First-principles data

## Fe5Ni3 (No. 65)
r2SCAN results
volume: 11.4 Å³ per atom

## HfGeO4 (No. 119)
r2SCAN results
volume: 12.2 Å³ per atom
lab value: HfGeO4 (I41/a): volume = 10.34 Å³/atom (diffraction)

## Ag7Ga3 (No. 12)
SevenNet-0 (machine-learned potential) results
volume: 17.7 Å³ per atom

## YMnC2 (Cmcm), spins up-down-up-down
r2SCAN results
remark: doubtful
volume: 12.1 Å³ per atom

## Sc4GeSe3 (P2/c)
PBEsol results
volume: 19.9 Å³ per atom

## CdBi2S4 (C2/m)
r2SCAN results
volume: 25.1 Å³ per atom

## SrTa4O11 (No. 182)
MACE-MPA-0 (machine-learned potential) results
volume: 13.5 Å³ per atom
lab value: volume = 13.05 Å³/atom (295 K, diffraction)

## MnOsSi2 (P21)
PET-OMat-S (machine-learned potential) results
volume: 12.7 Å³ per atom